Ti3Al5 (Pmm2); DFT-PBEsol; mean atomic volume 16.1 Å³/atom
Ge1 Si2 W6 (P-62m), fixed Ti6GeSi2 cell; TM; mean density of states in a window of roughly ±0.2 eV centred on EF 0.634 states/eV per atom
As1 Cu1 S1 (P-3m1), (10-10) biaxial strain, ε = -1.6%; MACE-MPA-0 (machine-learned potential); mean atomic volume 19.6 Å³/atom [experimental value: unstrained As1 Cu1 S1 (Pnma): volume = 19.37 Å³/atom (diffraction)]
Zr4Ga2CN (P-3m1); DFT-PBEsol; incompressibility 145 GPa